Simulation summary

PET-OMAD-S (machine-learned potential) predicts that NiAs-type PtSb [P63/mmc] (-1% biaxial strain in the (0001) plane) has a strain-induced change in total energy of 2.264 meV per atom and an average of the two in-plane principal stresses (tension taken as positive) of -1.732 GPa.
GGA-PBEsol gives Tl<sub>3</sub>AsS<sub>3</sub> [R3m] (pressure: 1.5 GPa) a volume change of -5.038 %.
SevenNet-0 (machine-learned potential) predicts that wurtzite InSb (+1.6% strain applied along the [1-100] axis) has a mean atomic volume of 37 Å^3/atom. Experiment gives unstrained InSb (F-43m) a volume of 33.98 Å³/atom (diffraction).
GGA-PBEsol gives BiIn [P4/nmm] (+1.2% strain applied along the [001] axis) a mean atomic volume of 29 Å^3/atom. In experiments on unstrained BiIn (P4/nmm), the volume is 29.88 Å³/atom (diffraction).
PET-MAD-S 1.6 (machine-learned potential) gives ordered In<sub>0.5</sub>Ga<sub>0.5</sub>P<sub>0.5</sub>As<sub>0.5</sub> [R3m] (ε<sub>biax</sub> = +2.4% in the (0001) plane) a strain-induced change in total energy of 10.90 meV per atom and an average of the two in-plane principal stresses (tension taken as positive) of 2.904 GPa.
TPSS predicts that RuCuNb2 [P4/mmm] has a density of states within about 0.2 eV of the Fermi energy of 0.770 states/eV per atom and a Fermi-surface average of v<sub>F</sub> of 3.341 10⁵ m/s.
rev-vdW-DF2 predicts that CdHg4S5 [I-4m2] has a ΔE<sub>f</sub> of -0.3 eV per atom.
PET-MAD-S 1.6 (machine-learned potential) predicts that In2GaP3 [I-4m2] (-3% biaxial strain in the (110) plane) has a strain-induced change in total energy of 13.54 meV per atom and an average of the two in-plane principal stresses (tension taken as positive) of -3.187 GPa.
LDA gives PdRuGe [P63/mmc] a density of states within about 0.2 eV of the Fermi energy of 0.784 states/eV per atom.
GFN1-xTB (tight binding) predicts that ordered Si<sub>0.5</sub>Sn<sub>0.5</sub> [R-3m] has a mean atomic volume of 27 Å^3/atom.
r²SCAN gives B2 FeCo a net magnetic moment μ of 2.4 μB per atom. Measurements on it find a saturation moment per atom of 2.35 μB (CsCl type (B2), atomically ordered).
GGA-PBE predicts that PbGeS<sub>2</sub> [Pmc2<sub>1</sub>] has a computed smallest valence-to-conduction band gap at the same k-point of 1.254 eV.
MEAM (force field) gives hexagonal close-packed Y (-0.75% strain applied along the [11-20] axis) a strain-induced change in total energy of 0.368 meV per atom and a σ (uniaxial, tension positive) of -0.476 GPa.
PET-OMAD-S (machine-learned potential) predicts that a nanosheet of ScSbSeTe<sub>2</sub> (+1.2% in-plane biaxial strain) has a min. optical phonon freq. at Γ (imag. as negative) of 44.64 cm⁻¹.
r²SCAN gives NbTa<sub>5</sub> [P2/m] (+1.5% biaxial strain parallel to (001), zero out-of-plane strain) a computed bandgap energy of 0.0 eV.
GGA-PBE gives ordered Sc<sub>0.8</sub>Al<sub>0.2</sub>N [R-3m] a unit-cell parameter a of 3.142 Å, a lattice parameter c of 38.32 Å, a density of 4.209 g/cm3, an average nearest-neighbor distance of 2.209 Å, a d<sub>min</sub>(Al–first shell) of 2.138 Å and a longest Al–neighbour distance in the first coordination sphere of 2.138 Å.